Computed values

With r2SCAN, we obtain for a 2D sheet of InSbSeTe2 [R3m, no. 160] (2 ML) (remark: doubtful) an E_vac − E_CBM of 4.18 eV.
Calculations on the (110) zinc-blende gallium arsenide surface [F-43m, no. 216] (thickness t = 16.3 Å) with PBEsol+D3(BJ)+SOC yield an E_vac − E_CBM of 4.22 eV. In experiments on it, the electron affinity is 4.07 eV (single crystal, (110) face, photoelectric threshold minus gap).
Calculations on the (001) surface plane of tin disulfide (SnS2) [Fd-3m, no. 227] (thickness t = 10.5 Å) with HSE06@PBE yield an E_vac − E_CBM of 4.78 eV. When SnS2 (2H polytype, hexagonal layered, P-3m1) is measured, the electron affinity is 4.16 eV (single crystal, (001) face, 300 K, IPES and XPS secondary electron cut-off).
Calculations on the (11-20) surface of MgZn3O4 [R-3m] (6.1 Å film) with HSE03 yield an E_vac − E_CBM of 4.01 eV.
Calculations on a 2D sheet of AsSbCl3I3 with PBE (remark: doubtful) yield an E_vac − E_CBM of 4.14 eV.
With PBE, we obtain for the (001) surface of monoclinic ZrO2 [P21/c] (7.8 Å film) an E_vac − E_CBM of 3.32 eV. Experiment gives ZrO2 (phase not stated) an electron affinity of 2.4 eV.
With r2SCAN, we obtain for the (100) In2AlNAs2 surface [Imm2, no. 44] (thickness t = 3.8 Å) an E_vac − E_CBM of 4.14 eV.
Calculations on the (100) surface plane of hafnium titanate (HfTiO4) [I-4m2, no. 119] (thickness t = 3.9 Å) with PBE yield an E_vac − E_CBM of 3.37 eV.
Calculations on a 2D sheet of TeSeO6 [C2, no. 5] (2 ML) with PBE+D3(BJ) yield an E_vac − E_CBM of 6.87 eV.
Calculations on the (001) YSc2N3 surface [Cmcm, no. 63] (thickness t = 9.3 Å) with r2SCAN+D3(BJ)-ATM yield an E_vac − E_CBM of 2.79 eV.
With PBE, we obtain for the (11-20) surface of NaCrSe2 [R-3m] (7.6 Å film) an E_vac − E_CBM of 4.09 eV.
Calculations on the (010) Ba3Cd2Sb4 surface [C2/m, no. 12] (thickness t = 4.9 Å) with HSE03 yield an E_vac − E_CBM of 2.60 eV.
With PBE, we obtain for the (010) surface of Na2MnCl4 [Pbam] (6.0 Å film) an E_vac − E_CBM of 3.30 eV.
With PBE, we obtain for the (11-20) MgLa2TiO6 surface [R-3, no. 148] (thickness t = 11.1 Å) an E_vac − E_CBM of 2.77 eV.
Calculations on the (110) rock-salt magnesium oxide surface (thickness t = 13.5 Å) with LDA yield an E_vac − E_CBM of 2.39 eV. Experimentally, MgO (Fm-3m) has an electron affinity of 0.85 eV.
Calculations on a sheet of BiSb3Te6 [Cm] (1 layer) with PBE+D3(BJ) yield an E_vac − E_CBM of 4.22 eV.